DFT results

Ca5B3O9F [Cm]
functional: r²SCAN
modulus of rigidity (G): 37 GPa
modulus of elasticity in tension: 97 GPa

V2O3 (vanadium sesquioxide) [P21/c]
functional: r²SCAN+U
modulus of rigidity (G): 99 GPa
modulus of elasticity in tension: 259 GPa
lab value: V2O3 (α-Al2O3 type (trigonal), R-3c): shear modulus = 81.2 GPa (single crystal, 298 K, Hill average, ultrasonic pulse)

Pd2SnS12 [P-1]
functional: r²SCAN+rVV10
modulus of rigidity (G): 14 GPa
modulus of elasticity in tension: 36 GPa

TcMoBa2O6 [I4/mmm]
functional: r²SCAN
modulus of rigidity (G): 96 GPa
modulus of elasticity in tension: 245 GPa

Fe2Y3Si3 [Cmcm]
functional: r²SCAN
modulus of rigidity (G): 68.4 GPa
modulus of elasticity in tension: 165 GPa

PaSc3Ir3PtSb3Te [R3m]
functional: r²SCAN
modulus of rigidity (G): 56 GPa
modulus of elasticity in tension: 147 GPa

Ga2O3 (gallium oxide) [Cmc21]
functional: r²SCAN+rVV10
modulus of rigidity (G): 32 GPa
modulus of elasticity in tension: 80 GPa
lab value: Ga2O3 (C2/m): shear modulus = 79.9 GPa (single crystal, resonant ultrasound spectroscopy), Young's modulus = 209.3 GPa (single crystal, resonant ultrasound spectroscopy)

alpha-MnMoO4-type chromium vanadate [C2/m]
functional: r²SCAN+U
modulus of rigidity (G): 63 GPa
modulus of elasticity in tension: 168 GPa

Sn2Al3Nb15 [P2/m]
functional: r²SCAN
modulus of rigidity (G): 67 GPa
modulus of elasticity in tension: 178 GPa

Rh4Co3Zr [I4/mmm]
functional: r²SCAN
modulus of rigidity (G): 72 GPa
modulus of elasticity in tension: 194 GPa

TaReB [Cmcm]
functional: r²SCAN
modulus of rigidity (G): 195 GPa
modulus of elasticity in tension: 488 GPa

Pd3Ge [I4/mcm]
functional: r²SCAN
modulus of rigidity (G): 48 GPa
modulus of elasticity in tension: 130 GPa